{"compound": "ω-Ti", "system": "uniaxially strained by -1.2% along [1-100]", "method": "r2SCAN meta-GGA", "V/N [A^3/atom]": 16.9, "experimental value": "unstrained Ti (P63/mmc): volume 17.66 Å³/atom (diffraction)"}
{"compound": "MgMoPd6", "space_group": "P4/mmm", "method": "SG4", "V/N [A^3/atom]": 14.7}
{"compound": "NiAg5", "space_group": "Cmmm", "system": "+1.5% equibiaxial strain in (001)", "method": "r2SCAN meta-GGA", "V/N [A^3/atom]": 16.2}
{"compound": "HfSn2O6", "space_group": "P-31m", "system": "uniaxially strained by +2.4% along [0001]", "method": "r2SCAN+D3(BJ)", "V/N [A^3/atom]": 12.1}
{"compound": "ordered Cu2Al0.5Ga0.5S3", "space_group": "Cm", "system": "+2.4% equibiaxial strain in (001)", "method": "r2SCAN+D4", "V/N [A^3/atom]": 18.5}
{"compound": "NaK4NBr2", "space_group": "R-3m", "method": "DFT (PBEsol)", "V/N [A^3/atom]": 30.4}
{"compound": "VRh", "space_group": "P2/m", "system": "+1% biaxial strain in the (001) plane", "method": "vdW-DF3-opt2", "V/N [A^3/atom]": 13.6, "experimental value": "unstrained VRh (P4/mmm): volume 13.58 Å³/atom (diffraction)"}
{"compound": "ordered Ba0.5Ca0.5In0.25Ga0.75Al", "space_group": "I4mm", "method": "HSE06 hybrid DFT", "V/N [A^3/atom]": 26.4}
{"compound": "ordered Mg0.5Zn0.5S0.5Se0.5", "space_group": "R3m", "method": "DFT (PBEsol)", "V/N [A^3/atom]": 22.5}
{"compound": "ordered In0.8Ga0.2P0.6Sb0.4", "space_group": "R3m", "system": "+0.8% equibiaxial strain in (11-20)", "method": "r2SCANh+SOC", "V/N [A^3/atom]": 28.3}
{"compound": "NiPtPd8Bi2", "space_group": "C2/m", "system": "at 1.5 GPa", "method": "r2SCAN meta-GGA", "V/N [A^3/atom]": 15.9}
{"compound": "PbGe2Si5", "space_group": "R3m", "method": "r2SCAN meta-GGA", "V/N [A^3/atom]": 22.9}
{"compound": "trigonal Se", "space_group": "P3121", "method": "PET-OMat-S+D3(BJ) (machine-learned potential)", "remark": "doubtful: it relaxed to a cell whose proportions differ from the given one's by over 8%", "V/N [A^3/atom]": 25.3, "experimental value": "volume 27.26 Å³/atom (diffraction)"}
{"compound": "ScAsO3", "space_group": "R3m", "method": "DFT-LDA", "V/N [A^3/atom]": 13.8}
{"compound": "Al3B2N4Sb", "space_group": "R3m", "method": "HSE06 hybrid DFT", "V/N [A^3/atom]": 11.1}
{"compound": "LiSr2AsO", "space_group": "P4/mmm", "method": "SCAN", "V/N [A^3/atom]": 21.1}
{"compound": "Y2Ru2Ga", "space_group": "Immm", "method": "r2SCAN meta-GGA", "V/N [A^3/atom]": 20.0}
{"compound": "GaB2P3", "space_group": "P3m1", "system": "at 4 GPa", "method": "DFT-LDA", "V/N [A^3/atom]": 13.4}
{"compound": "W6IrNi", "space_group": "Pm-3", "method": "SCAN", "V/N [A^3/atom]": 14.7}
{"compound": "Hf4O2AsTe", "space_group": "P-6m2", "method": "DFT (PBEsol)", "V/N [A^3/atom]": 16.1}
{"compound": "CaZn2PBr3", "space_group": "Pm", "method": "DFT (PBEsol)", "V/N [A^3/atom]": 26.5}
{"compound": "ordered Ga0.6Al0.4As0.2Sb0.8", "space_group": "R3m", "system": "uniaxially strained by -1.6% along [0001]", "method": "PET-MAD-S 1.6 (machine-learned potential)", "V/N [A^3/atom]": 27.7}
{"compound": "KCs4CuO2Se", "space_group": "P4/mmm", "method": "MACE-MPA-0 (machine-learned potential)", "V/N [A^3/atom]": 35.2}
{"compound": "SnGe2C", "space_group": "Pmm2", "method": "r2SCAN meta-GGA", "V/N [A^3/atom]": 19.1}
{"compound": "GaAl3As4", "space_group": "Amm2", "method": "r2SCAN meta-GGA", "V/N [A^3/atom]": 22.9}
{"compound": "rhombohedral double perovskite Ba2BiTaO6", "method": "HSE06 hybrid DFT", "V/N [A^3/atom]": 15.7}
{"compound": "HgTl2Cl2", "space_group": "I4/mmm", "method": "DFT-LDA", "V/N [A^3/atom]": 31.9}
{"compound": "ordered Cd0.5Zn0.5S", "space_group": "R3m", "method": "Stillinger-Weber (force field)", "V/N [A^3/atom]": 22.1}
{"compound": "2H-Ge", "method": "vdW-DF3-opt2", "V/N [A^3/atom]": 23.2, "experimental value": "Ge (Fd-3m): volume 22.64 Å³/atom (298 K, diffraction)"}
{"compound": "Cu2Si2S3O3", "space_group": "Pmm2", "method": "HSE06+D3(BJ)", "remark": "doubtful", "V/N [A^3/atom]": 15.5}
{"compound": "CsLaS2O8", "space_group": "P-3m1", "method": "r2SCAN meta-GGA", "V/N [A^3/atom]": 20.0, "experimental value": "CsLaS2O8 (P21/c): volume 15.53 Å³/atom (diffraction)"}
{"compound": "ordered TlHf0.5Zr0.5S2Cl", "space_group": "Pm", "method": "DFT-LDA", "V/N [A^3/atom]": 24.1}